Calculated properties

Crystal, Symmetry, Functional, Remark, Static dielectric constant, measured
zabuyelite (Li2CO3), C2/c, HSE06 hybrid DFT, -, 5.3, "static permittivity = 4.9 (monoclinic, at 166 kHz)"
BaMgF4, No. 36, r2SCAN meta-GGA, -, 10.5, BaMgF4 (Cmc21): static permittivity = 10 (film)
CdI2-type CoBr2, -, PBEsol+U, "on the crystal relaxed again in that, with a U of 3.32 eV on Co", 6.3, -
NaBa4Sb3O12, No. 229, RPBE, -, 45.1, "static permittivity = 14.8 (cubic, at 1 MHz)"
RbTiO(AsO4), No. 33, B3LYP, -, 15.2, -
rock-salt LiH, -, DFT (PBE), -, 15.0, "static permittivity = 12.9 (298 K, lithium-7 isotope)"
NaBrO3, No. 198, HSE06+D3, -, 5.6, "static permittivity = 5.7 (298 K, at 1 kHz, constant stress)"
kotoite (Mg3(BO3)2), -, r²SCAN+D3, -, 7.0, "static permittivity = 7.2 (ceramic, at 16 GHz)"
wurtzite CdS, P63mc, r²SCAN+rVV10, -, 8.7, "static permittivity = 9.53 (single crystal, SAW substrate)"
Sr3Ga3TaSi2O14, No. 150, DFT-LDA, -, 15.4, "static permittivity = 13.1 (Ca3Ga2Ge4O14 type, single crystal, in the basal plane)"
hambergite (Be2(BO3)(OH)), -, revPBE, -, 4.8, -
2H-SnS2, No. 164, HSE06 hybrid DFT, -, 11.0, static permittivity = 6.2 (along c)
scheelite-type BaWO4, I41/a, r²SCAN0, -, 8.3, "static permittivity = 8.1 (scheelite, ceramic, microwave frequency)"
double perovskite Sr2YTaO6, -, r²SCANh, -, 25.4, "Sr(Y0.5Ta0.5)O3 (alloy, perovskite): static permittivity = 28 (ceramic, microwave frequency)"
alpha′-NaV2O5, -, "r²SCAN+rVV10, with PBEsol+U's ε∞", -, 13.4, "static permittivity = 10.2 (single crystal, along a, far-infrared interference fringes at 1.2 THz)"
CoTa2O6, P42/mnm, "r²SCAN, with HSE06's ε∞", -, 31.1, "static permittivity = 29 (ceramic, at microwave frequency)"
FeBr2, No. 164, "r²SCAN+U+rVV10, with HSE06's ε∞", -, 6.9, -
delafossite CuAlO2, No. 166, r²SCAN0, -, 8.0, "static permittivity = 5.5 (single crystal, along c, polarized infrared reflectance)"
rock-salt SrO, Fm-3m, r²SCAN+rVV10, -, 16.2, static permittivity = 13
kyawthuite (BiSbO4), C2/c, B3LYP, -, 18.0, "static permittivity = 20.1 (powder, dielectric measurement at 1 MHz)"
CoGa2O4, No. 74, "r²SCAN+D3, with HSE06's ε∞", -, 10.3, "CoGa2O4 (spinel, Fd-3m): static permittivity = 9.2"
Ba3MgTa2O9, No. 164, PBE0, -, 28.7, "static permittivity = 25 (ceramic, at 10.5 GHz)"
SrGeO3, No. 221, DFT (PBEsol), -, 23.3, "static permittivity = 100 (perovskite, approximate, powdered compact, capacitance at 100 kHz, decompressed high-pressure phase, far-IR reflectivity and capacitance)"
MgFe2O4, No. 74, "r²SCAN+D4, with HSE06's ε∞", -, 15.9, "MgFe2O4 (spinel, Fd-3m): static permittivity = 8.5 (microwave ferrite material)"
calcite-type FeCO3, -, HSEsol, -, 7.6, "static permittivity = 6.78 (siderite, average value, mineral powder)"
β-Bi2Mo2O9, -, DFT (PBE), -, 41.2, "static permittivity = 38 (ceramic, at microwave frequency)"
orthorhombic HoFeO3, -, "r²SCAN+rVV10, with HSE06's ε∞", -, 26.8, -
CaCuP2O7, P21/c, "r²SCAN+U, with HSE06's ε∞", -, 7.6, "static permittivity = 7.33 (ceramic, at microwave frequency)"
monazite NdPO4, -, B3LYP, -, 11.2, "static permittivity = 10.3 (ceramic, microwave frequency)"
tremolite Ca2Mg5Si8O22(OH)2, -, PBE0, -, 6.6, static permittivity = 7.6 (tremolite)
CdO, No. 225, HSE06+D3, -, 16.4, "static permittivity = 21.9 (300 K, infrared reflectivity)"
MgTa2O6, P42/mnm, HSE06 hybrid DFT, -, 30.6, "static permittivity = 30.3 (ceramic, at microwave frequencies)"